First-principles data

Formula	Space group	System	lab value	Method	Remark	Result
SnGe6Si	P3m1	Ga substituting for Si, 1 in 4	-	MS2	doubtful	density of states within about 0.4 eV of the Fermi energy 0.096 states/eV per atom
Al2PAs	P-4m2	neutral interstitial oxygen atom (O_i), 32-atom supercell, referenced to the pure elements	-	MACE-MPA-0 (machine-learned potential)	doubtful	E_form -2.19 eV
LaAl2Ge2	P-3m1	lutetium replacing lanthanum (Lu_La), 1 of 6 replaced	-	r²SCAN+rVV10	-	density of states within about 0.4 eV of the Fermi energy 0.333 states/eV per atom
SnSi2O6	C2	In substituting for Sn, 1 in 4	-	DFT (LDA)	-	calculated largest eigenvalue gap in the neighborhood of the Fermi level 3.154 eV; calculated energy separation between the highest filled and lowest empty states 0.000 eV
In2GaAlS6	R3	-	-	DFT-PBEsol	-	unit-cell parameter a 6.324 angstrom; lattice constant c 16.90 angstrom
CdZnV2O7	C2	-	-	DFT-PBE	doubtful	reciprocal of the direction-averaged inverse hole effective mass 3.081 m_e
CdHg4S5	Imm2	(100)-oriented surface, 4.2 Å thin film	-	DFT-r2SCAN	-	E_vac − E_VBM 5.82 eV
HfZrTi2N4	I-4m2	bismuth replacing titanium (Bi_Ti) (site 2 of 2), 1 of 8 replaced	-	PET-OMat-S (machine-learned potential)	-	substitution energy 7.43 eV
AlSc2N3	Immm	(001)-oriented surface, 9.2 Å thin film	-	DFT-PBE	-	surface energy 2.50 J/m2
AuCu5	P2/m	(001) surface, 12.8 Å film	-	DFT-PBE	-	average nearest-neighbor distance 2.579 angstrom; separation of the film's two opposite outermost atomic planes 10.79 angstrom; shortest interatomic distance 2.531 angstrom
CdZn2Se3	Imm2	(010)-oriented surface, 6.2 Å thin film	-	DFT-PBE	-	E_vac − E_VBM 5.75 eV
Ge2Sb2Se5	P-3m1	sheet, 1 layer	-	r²SCAN+rVV10	-	conduction band minimum below the vacuum level 4.59 eV
GeBi2Se2Te2	-	neutral bismuth monovacancy (V_Bi) (next to 3 Se and 3 Te) in a sheet, 28-atom supercell, referenced to the pure elements	-	DFT-PBE	-	E_form 1.35 eV
rutile SnO2	P4_2/mnm	(110)-oriented surface, 6.8 Å thin film	-	DFT-PBEsol	-	average nearest-neighbor distance 2.014 angstrom; separation of the film's two opposite outermost atomic planes 6.390 angstrom; shortest interatomic distance 1.982 angstrom
Ru2NiAl3	Cmmm	iron replacing ruthenium (Fe_Ru), 25% Fe doping	-	rSCAN	doubtful	density of states within about 0.4 eV of the Fermi energy 0.356 states/eV per atom
SnGeSiN4	P21/m	-	-	DFT-PBE	doubtful: it includes the strain energy of another functional's geometry	ΔH_f -0.20 eV atom⁻¹
HgZnS2	R3m	(11-20)-oriented surface, 8.1 Å thin film	-	DFT-PBE	-	E_vac − E_VBM 5.92 eV
BaSrCeSnO6	Pmmm	-	-	HSEsol	doubtful: it includes the strain energy of another functional's geometry	enthalpy of mixing ΔH_mix from the P4/mmm end members Ba2CeSnO6 and Sr2CeSnO6 0.867 meV/atom
Zr4Nb2CN5	P3m1	far configuration	-	DFT-r2SCAN	doubtful	defect pairing energy (negative when pairing is favourable) -0.556 eV
BaSi	Cmcm	-	formation enthalpy = -100 kJ/mol, or -0.519 eV per atom (give or take 0.03, by Knudsen effusion)	DFT-PBE	doubtful: it includes the strain energy of another functional's geometry	ΔH_f -0.42 eV atom⁻¹
orthorhombic SiSe2	-	neutral selenium monovacancy (V_Se), 36-atom supercell, Si-rich conditions	-	r²SCAN+D3(BJ)	-	E_form 1.59 eV
HfZr2N3	Pmmn	-	-	MACE-MPA-0 (machine-learned potential)	-	bulk modulus K 260 GPa
orthorhombic NaH2N	-	-	a = 8.949, b = 10.456, c = 8.061 Å (on the paper's own axes), density = 1.39 g/cm³ (orthorhombic)	DFT-PBEsol	-	lattice parameter b 8.998 angstrom; lattice constant c 10.20 angstrom; mass per unit volume 1.438 g/cc; average nearest-neighbor distance 1.380 angstrom; average nearest-neighbor distance around Na (CN = 10) 2.591 angstrom
CdAsP	I2_12_12_1	-	-	DFT-r2SCAN	-	θ_D from elastic constants 256.9 K
KO3Br	R3m	(11-20) surface, 12.1 Å film	-	HSE06@PBE	-	calculated minimum direct energy gap 5.653 eV
MoP2	Cmc2_1	(010)-oriented surface, 16.7 Å thin film	-	DFT-r2SCAN	-	surface energy 1.38 J/m2
In4AsP3	P-43m	-	-	PET-MAD-S 1.6 (machine-learned potential)	-	cell volume per atom 26.4 Å^3/atom
KSbS2	C2/c	(001)-oriented surface, 14.8 Å thin film	-	DFT-r2SCAN	-	conduction band minimum below the vacuum level 3.29 eV
Ga	Cmce	(010)-oriented surface, 3.8 Å thin film	Ga (Cmce): mean surface energy = 0.77 J/m² (293 K)	DFT (LDA)	-	surface energy 0.86 J/m2
AlN	-	(110) film, ca. 9 Å thick, outermost aluminum exchanged for gallium	-	PBE0@PBE	-	calculated minimum direct energy gap 2.195 eV
In2NAs	P3m1	(11-20)-oriented surface, 5.8 Å thin film	-	PBE+D4	doubtful: it includes the strain energy of another functional's geometry	surface energy 0.60 J/m2
CsKAgInBr6	F-43m	-	-	DFT-r2SCAN	-	cell volume per atom 33.3 Å^3/atom